DFT results

Nb₅Ga₃ (space group I4/mcm, #140) by PET-OMAD-S (machine-learned potential) -> formation energy -0.36 eV atom⁻¹ [experiment: formation enthalpy -212 kJ/mol (give or take 0.018, by direct synthesis calorimetry)]
Rb2PtTe2 (space group Immm) by r2SCAN+SOC -> formation energy -0.94 eV atom⁻¹
Ta₃Nb₄ (space group I4/mmm, #139) by HSE06 (remark: doubtful: it includes the strain energy of another functional's geometry) -> formation energy 0.00 eV atom⁻¹
Pt₃Cu₂In (space group Cmmm, #65) by rev-vdW-DF2 (remark: doubtful: it includes the strain energy of another functional's geometry) -> formation energy -0.25 eV atom⁻¹
AuCuSnBi (space group P3m1, #156) by PET-MAD-S 1.6 (machine-learned potential) -> formation energy -0.01 eV atom⁻¹
Cu4SnSiTe6 (space group Cm) by PBEsol -> formation energy -0.04 eV atom⁻¹
AgTlO₂ (space group R3̄m, #166) by AM05 (remark: doubtful: it includes the strain energy of another functional's geometry) -> formation energy -0.49 eV atom⁻¹
ZrSi₃S₈ (space group P3̄m1, #164) by r2SCAN+rVV10 -> formation energy -0.89 eV atom⁻¹
Y₅CS₅ (space group C2/m, #12) by HSE06 (remark: doubtful: it includes the strain energy of another functional's geometry) -> formation energy -2.04 eV atom⁻¹
K2CuCoH6 (space group P-3m1) by LDA (remark: doubtful: it includes the strain energy of another functional's geometry) -> formation energy -0.34 eV atom⁻¹
Nb3W6TaMo2 (space group Immm) by r2SCAN -> formation energy -0.08 eV atom⁻¹
CaSnGe₃O₉ (space group C2, #5) by MACE-MPA-0 (machine-learned potential) -> formation energy -2.05 eV atom⁻¹
FeZn2 (space group Cmcm) by HSE06 (remark: doubtful: it includes the strain energy of another functional's geometry) -> formation energy -0.01 eV atom⁻¹
ordered Sb₂Se₀.₅Te₂.₅ (space group Imm2, #44) by OFR2 (remark: doubtful: it includes the strain energy of another functional's geometry) -> formation energy 0.01 eV atom⁻¹
Zr4Nb2Fe3Zn3 (space group C2/m) by r2SCAN -> formation energy -0.11 eV atom⁻¹
Ba2SrIn2As4 (space group C2/m) by PBEsol -> formation energy -0.85 eV atom⁻¹
Ti₂Co (space group I4/mmm, #139) by BEEF-vdW (remark: doubtful: it includes the strain energy of another functional's geometry) -> formation energy -0.27 eV atom⁻¹
MgScMoO4 (space group Imma) by r2SCAN+D3(BJ)-ATM -> formation energy -2.77 eV atom⁻¹
Cu₂PS₄ (space group I4̄2m, #121) by rMS-RPBEl (remark: doubtful: it includes the strain energy of another functional's geometry) -> formation energy -0.13 eV atom⁻¹
CaPd₂Au₄ (space group I4/mmm, #139) by MACE-MPA-0 (machine-learned potential) -> formation energy -0.42 eV atom⁻¹
Ir₂Cu₃Al₃ (space group P3m1, #156) by LDA (remark: doubtful: it includes the strain energy of another functional's geometry) -> formation energy -0.35 eV atom⁻¹
pyrite-type PtN₂ by r2SCAN (remark: doubtful: it includes the strain energy of another functional's geometry) -> formation energy 0.37 eV atom⁻¹
Ca₂Pd₄Ga₃Si (space group P4̄m2, #115) by LDA -> formation energy -0.76 eV atom⁻¹
Pb₄MgSe₄S (space group I4, #79) by PET-MAD-S 1.6 (machine-learned potential) -> formation energy -0.83 eV atom⁻¹
wurtzite-derived ZnTiN₂ by r2SCAN+rVV10 -> formation energy -1.11 eV atom⁻¹
Bi₃GaS₃TeSe₂ (space group Pm, #6) by vdW-DF3-opt2 (remark: doubtful: it includes the strain energy of another functional's geometry) -> formation energy -0.40 eV atom⁻¹
CuGaOS (space group P2₁/c, #14) by r2SCAN+rVV10 -> formation energy -1.10 eV atom⁻¹
Sr₂CaI₆ (space group C2/m, #12), sheet, number of layers: 1 by PET-MAD-S 1.6+D3(BJ) (machine-learned potential) -> formation energy -2.11 eV atom⁻¹
CoCu₂Al₂ (space group I4mm, #107) by vdW-DF2 (remark: doubtful: it includes the strain energy of another functional's geometry) -> formation energy -0.17 eV atom⁻¹
LaAg₂Al₂ (space group P4/nmm, #129) by r2SCAN -> formation energy -0.38 eV atom⁻¹
WRu₃ (space group I4/mmm, #139) by HSE06 (remark: doubtful: it includes the strain energy of another functional's geometry) -> formation energy -0.01 eV atom⁻¹
Ru7CuAl6 (space group P4/mmm) by PET-OMat-S (machine-learned potential) -> formation energy -0.46 eV atom⁻¹